| Compound | Space group | System | expt. | Theory | Remark | Result |
|---|---|---|---|---|---|---|
| CaB2GeO6 | R-3 | - | - | MACE-MPA-0 (machine-learned potential) | - | V/N 10 Å³/atom |
| rock-salt magnesium sulphide | - | - | bulk modulus 78.9 GPa (powder, high-pressure equation of state) | PET-OMAD-S (machine-learned potential) | - | bulk modulus K 71 GPa |
| Pt2SSe | P-4m2 | -3% uniaxial strain along [110] | - | HSE06 | - | mean transverse normal strain 1.249 % |
| orthorhombic Ti₃HfC₃N | Amm2 | - | - | PBEsol | - | V/N 10 Å³/atom |
| orthorhombic Cs₂HgBr | Cmcm | - | - | r2SCAN+SOC | doubtful | near-Fermi-level density of states (DOS, window half-width ≈ 0.2 eV) 0.425 states/eV per atom |
| orthorhombic BeCd₄Se₃Te₂ | Imm2 | - | - | HSE06 | doubtful: it includes the strain energy of another functional's geometry | formation energy from the elements -0.6 eV/atom |
| Ag2HfBr6 | P-31m | - | - | rVV10 | doubtful | m_h* (harmonic average over directions) 1.188 mₑ |
| tetragonal ZrAl₂Ge | I4/mmm | - | - | r2SCAN | - | electron-phonon resistivity at 300 K 27 uOhm cm |
| MoSSe | Cm | - | MoSSe (Janus 2H-type monolayer, P3m1): highest zone-centre phonon 441 cm⁻¹ (monolayer, 298 K, Raman) | rVV10 | without LO-TO splitting | maximum zone-center phonon frequency (no LO-TO splitting) 411 cm⁻¹ |
| cristobalite-type PNO | I2₁2₁2₁ | biaxial ε_∥ = +2%, (010) plane | - | r2SCAN | - | a 4.529 Å; b-axis length 4.769 Å; c lattice constant 7.155 Å; mass density 2.621 g/cm^3; mean NN distance 1.572 Å; shortest O–neighbor distance in the first coordination shell 1.599 Å |
| kesterite Li₂CuPS₄ | - | - | - | MS2 | doubtful: it includes the strain energy of another functional's geometry | formation energy from the elements -0.8 eV/atom |
| monoclinic CaMg₃O₂S₂ | C2 | - | - | LDA | - | V/N 16 Å³/atom |
| orthorhombic PdSe₂F | C222₁ | - | - | PBEsol | - | near-Fermi-level density of states (DOS, window half-width ≈ 0.2 eV) 0.546 states/eV per atom; modulus of rigidity (Hill average) 12.68 GPa; Young's modulus E in the Hill approximation 36.01 GPa; ν_H 0.420; polycrystalline longitudinal elastic wave velocity v_l 3.800 km s⁻¹; transverse sound velocity v_t of the polycrystalline aggregate 1.410 km s⁻¹ |
| cubic Re₃Si | Pm3̄n | - | - | HSE06 | - | near-Fermi-level density of states (DOS, window half-width ≈ 0.2 eV) 0.718 states/eV per atom |
| SrHfO3 | R-3 | - | SrHfO3 (cubic perovskite, Pm-3m): band gap 6.1 eV | AM05 | - | calculated band-gap energy 4.7 eV |
| rhombohedral Cs₂PbSe₂O₈ | R3̄m | - | - | LDA | - | V/N 17 Å³/atom |
| trigonal Ta₂NbTi₃C₃ | P3m1 | - | - | PBEsol | - | near-Fermi-level density of states (DOS, window half-width ≈ 0.2 eV) 1.020 states/eV per atom |
| rhombohedral CsClF₆ | R3̄ | - | - | SevenNet-l3i5 (machine-learned potential) | - | bulk modulus K 12 GPa |
| monoclinic SnSi₃GeO₉ | C2 | - | - | r2SCAN | - | Ge–neighbour distance averaged over the 4 closest atoms 1.854 Å; Si–neighbour distance averaged over the 4 closest atoms 1.631 Å |
| trigonal CaSn₂ | P3̄m1 | uniaxial strain ε = +4.5% along [112̄0] | - | HISS | - | strain energy E_s 9.005 meV atom⁻¹; uniaxial normal stress (compression negative) 2.090 GPa |
| AgCuAl2S4 | I-42m | - | - | HSE06 | - | V/N 20 Å³/atom |
| tetragonal Cu₄Al₃GaGe₄ | I4mm | - | - | LAK | doubtful: it includes the strain energy of another functional's geometry | formation energy from the elements 0.1 eV/atom |
| orthorhombic Hf₂TaNbGe₂ | Immm | - | - | PBEsol+DMFT | - | largest screened d-shell local moment in the paramagnetic phase 0.048 Bohr magnetons; max. d-shell μ_inst 1.688 Bohr magnetons; quasi-particle mass in units of the bare band mass 1.023 |
| CdInAlO4 | Imma | - | - | r2SCAN | - | V/N 12 Å³/atom |
| tetragonal Al₄NPAs₂ | I4̄ | - | - | PET-OMAD-S+D3(BJ) (machine-learned potential) | - | C44 61.22 GPa; ν_H 0.302; Vickers hardness H_V from an empirical formula 6.873 GPa; polycrystalline longitudinal elastic wave velocity v_l 6.753 km s⁻¹; transverse sound velocity v_t of the polycrystalline aggregate 3.595 km s⁻¹; Debye temperature from elastic wave velocities 457.7 K |
| orthorhombic InGaO₃ | Cmc2₁ | uniaxial strain ε = -1.5% along [100] | unstrained InGaO3 (P63/mmc): volume 11.42 Å³/atom (diffraction) | MACE-MPA-0+D3(BJ) (machine-learned potential) | - | V/N 13 Å³/atom |
| monoclinic ScAg₃As₂O₈ | C2/m | at p = 6 GPa | - | HSE06 | - | minimum optical phonon frequency ω_min at the Γ point (imaginary modes negative) -34.93 cm⁻¹ |
| tetragonal Zr₃ZnAl₂ | P4/mmm | - | - | r2SCAN+rVV10+SOC | - | V/N 19 Å³/atom |
| tetragonal Ti₅WIn₂ | I4/mmm | - | - | rev-vdW-DF2 | - | calculated band-gap energy 0.0 eV |
| monoclinic Sr₂Ag₂Se₃ | C2/m | - | - | PBEsol | - | highest Γ-point phonon frequency of the simulation cell 184.0 cm⁻¹ |
| orthorhombic TiW₃B₄ | Pmm2 | - | - | HISS | - | calculated band-gap energy 0.0 eV |
| tetragonal Mg₂CdZnSe₄ | P4̄m2 | - | - | PET-OMat-S+D3(BJ) (machine-learned potential) | without LO-TO splitting | maximum zone-center phonon frequency (no LO-TO splitting) 334 cm⁻¹ |